Calculated properties

| crystal | symmetry | theory | average volume per atom [Å³ per atom] | experimental value |
|---|---|---|---|---|
| alpha-VSr2O4 | I4/mmm | r²SCAN | 13.1 | volume = 13.22 Å³/atom (diffraction) |
| ZnIn3AsSe4 | P1 | r²SCAN+rVV10 | 27.3 | - |
| Zr4CuS8 | P3m1 | r²SCAN | 21.7 | - |
| silicon dicarbodiimide | Pn-3m | HSE | 20.9 | - |
| B8O | Cm | r²SCAN | 7.4 | - |
| Ga3Mn2 | P4_132 | r²SCAN | 15.5 | - |
| In3AuSr2 | Cm | r²SCAN+rVV10 | 27.6 | - |
| Al2PrSi2 | P-3m1 | r²SCAN | 21.3 | - |
| MnAs2O6 | P-31m | r²SCAN+U | 10.5 | - |
| IrFe4Ta | P3m1 | r²SCAN | 13.3 | - |
| Hf2AcN3 | P-3m1 | r²SCAN | 14.0 | - |
| Al5NiFe | Amm2 | r²SCAN | 13.7 | - |